DFT results

crystal & space group & theory & average volume per atom [Å³ per atom] & measured \\
\hline
Cu3Ni2 & I4/mmm & PET-OMAD-S (machine-learned potential) & 10.8 & - \\
H4MgO2Cl2 & C2/m & DFT-PBE & 13.8 & volume = 12.65 Å³/atom (298 K, diffraction) \\